First-principles data

formula & space group & theory & V/N [Å3/atom] & experiment \\
\hline
ordered Zr₀.₅Hf₀.₅O₂ & I4₁/a & PET-OMAD-S (machine-learned potential) & 11.0 & - \\
TiPtSe2Te2 & Pm & rev-vdW-DF2 & 23.9 & - \\
Ca₃Ag₃Sb₂As & P6̄2m & DFT (PBEsol) & 22.9 & - \\
HfSn₂Se₆ & C2/m & PBE+D3(BJ) & 25.3 & - \\
W₂Mo₅ & C2/m & EAM (force field) & 15.8 & - \\
rock-salt BaS & Fm3̄m & MACE-MPA-0 (machine-learned potential) & 33.8 & volume 32.58 Å³/atom (diffraction) \\
InGa₂Sb₃ & I4̄m2 & PET-OMat-S (machine-learned potential) & 32.1 & - \\
VNbN₂ & P3m1 & PET-OMAD-S (machine-learned potential) & 11.6 & - \\
CoSi₂ & P3̄m1 & DFT (PBE) & 12.4 & CoSi2 (Fm-3m): volume 12.87 Å³/atom (diffraction) \\
CoNiGeSi & Pmc2₁ & DFT (PBE) & 12.7 & - \\
Ta & Im3̄m & DFT-LDA & 17.2 & volume 18.06 Å³/atom (diffraction) \\
YAlO3 & R32 & MACE-MPA-0+D3(BJ) (machine-learned potential) & 11.5 & YAlO3 (P63/mmc): volume 12.34 Å³/atom (diffraction) \\
HfTe₂ & P3̄m1 & PBE+D3(BJ) & 28.4 & - \\
KSb2 & C2/m & PET-OMat-S (machine-learned potential) & 40.2 & - \\
ZrTi3O8 & C222 & DFT (PBE) & 12.4 & - \\
HPbOBr & Pnma & DFT-LDA & 17.6 & - \\
Sc₄CdPb & P6̄m2 & CHGNet 0.3.0 (machine-learned potential) & 23.4 & - \\
Li2HfO3 & C2/c & MACE-MPA-0 (machine-learned potential) & 10.2 & - \\
CdHgZn2S4 & Cm & PET-MAD-S 1.6 (machine-learned potential) & 22.5 & - \\
Ga2AlP2As & Imm2 & DFT (PBEsol) & 21.0 & - \\
rock-salt BaTe & Fm-3m & DFT-LDA & 40.6 & volume 42.62 Å³/atom (diffraction) \\
AlInO₃ & R3c & SevenNet-l3i5+D3(BJ) (machine-learned potential) & 10.3 & - \\
W2S3Se & Cm & PBE+D3(BJ) & 18.0 & - \\
SrSi₂ & Fddd & DFT (PBEsol) & 22.2 & SrSi2 (P4132): volume 23.26 Å³/atom (diffraction) \\